C5H9BCl3CuNO3 (Cc): calculated and measured properties

Volume
- expt.: 11.38 Å³/atom (100 K, diffraction)
- calculated, r2SCAN+rVV10: 10.99 Å³/atom